| crystal | symmetry | case | measured | method | remark | result |
|---|---|---|---|---|---|---|
| AlN₃Sc₂ | C2/m | - | - | PET-OMAD-S (machine-learned potential) | - | E_form -1.78 eV/atom |
| zirconium monosulfide (ZrS) | P6̄2m | - | - | BLYP | - | DOS within ~0.2 eV of E_F 0.369 states/eV per atom |
| NPdZr₂ | R3̄m | - | - | DFT-LDA | - | DOS within ~0.2 eV of E_F 0.702 states/eV per atom; Fermi velocity averaged over the Fermi surface 3.141 10⁵ m/s |
| Hf2InGa | P4/mmm | - | - | optB86b-vdW | - | minimum optical phonon frequency ω_min at the Γ point (imaginary modes negative) 77.19 cm-1 |
| HgSe₈Zn₇ | P3m1 | - | - | Stillinger-Weber (force field) | - | shear modulus (VRH average) 25.93 GPa; modulus of elasticity (Hill average) 68.26 GPa; elastic stiffness constant C11 101.5 GPa; elastic stiffness constant C12 46.13 GPa; elastic stiffness constant C13 41.05 GPa; elastic stiffness constant C33 97.49 GPa |
| Cu₈Ru | I4/mmm | - | - | GFN1-xTB (tight binding) | without LO-TO splitting | ω_max(Γ) 146 cm-1 |
| As₂CIn₃Zr₆ | Cm | - | - | HSE | - | E_form -0.76 eV/atom |
| Ba₂CdMgSe₆Zn₂ | C2/m | +1.6% biaxial strain in the (010) plane, other dimensions held | - | r²SCAN | - | strain-induced change in total energy 3.149 meV atom⁻¹; avg. in-plane stress (+ = tension) 1.163 GPa |
| LaPdMnGe2 | I-4m2 | +2% biaxial strain in the (110) plane, other dimensions held | - | GGA-PBEsol | - | magnetic moment per atom 0.75 μ_B/atom |
| N₆Sc₅Y | P3̄m1 | - | - | HSE | - | computed lowest direct bandgap 1.849 eV |
| LaSr2Ca3 | P4/mmm | - | - | GGA-PBEsol | - | bulk modulus 17 GPa |
| Co₆MoW | Cmmm | - | - | r²SCAN | doubtful | shear sound speed (polycrystalline) 3.387 km/s; θ_D from the mean sound velocity 498.4 K |
| C₂KNaPd | P3m1 | - | - | MACE-MPA-0 (machine-learned potential) | - | volume per atom 21.8 Å³/atom |
| C₃TaTi₅ | P31m | - | - | TPSS | - | DOS within ~0.2 eV of E_F 0.910 states/eV per atom |
| O₂S₅SeSi₄ | P1 | - | - | GGA-PBEsol | - | one-third of the trace of the high-frequency dielectric tensor 4.737; direction-averaged n(0) 2.176 |
| Heusler GaNi₂Zr | Fm3̄m | - | volume 14.21 Å³/atom (diffraction) | MS-PBEl | - | volume per atom 14.0 Å³/atom |
| Li₂NbO₆Ta | R3 | - | - | DFT-LDA | - | computed energy band gap 3.69 eV |
| BeS₄TeZn₄ | R3m | - | - | HSEsol | - | computed lowest direct bandgap 1.211 eV |
| D019 GeMn₃ | - | -1.5% uniaxial strain along [0001] | - | HSE | - | volume per atom 16.4 Å³/atom |
| Zr2NiAl | Pmm2 | - | - | HSE | - | DOS within ~0.2 eV of E_F 0.616 states/eV per atom; Fermi velocity averaged over the Fermi surface 2.945 10⁵ m/s; shear modulus (VRH average) 40.16 GPa; modulus of elasticity (Hill average) 107.6 GPa; polycrystalline Poisson's ratio ν (Hill average) 0.339; polycrystalline longitudinal elastic wave velocity v_l 5.174 km/s |
| Ge₂O₃S | Cm | - | - | HSE | doubtful: it includes the strain energy of another functional's geometry | mixing enthalpy with respect to P63mc GeS₂ and P63mc GeO₂ 122.8 meV atom⁻¹ |
| potassium lithium sulfate (KLiSO₄) | F4̄3m | - | - | GGA-PBEsol | without LO-TO splitting | ω_max(Γ) 1126 cm-1 |
| Ca₂Pd₃Si | R3̄m | +2% biaxial strain in the (11-20) plane | - | r²SCAN | - | a 5.666 Å; lattice parameter c 12.28 Å; theoretical density 6.345 g/cm^3; avg. NN distance r_NN 2.733 Å; d_min(Ca–first shell) 2.980 Å; maximum distance from Ca to its first-shell neighbors 3.404 Å |
| NbMnRuIr | F-43m | +0.5% biaxial strain in the (111) plane | - | r²SCAN | - | DOS within ~0.2 eV of E_F 0.179 states/eV per atom; Fermi velocity averaged over the Fermi surface 5.036 10⁵ m/s; spin polarisation near the Fermi level -1.50 %; maximum spin magnetic moment on a single atom 4.054 μB; strain-induced change in total energy 1.052 meV atom⁻¹; avg. in-plane stress (+ = tension) 2.222 GPa |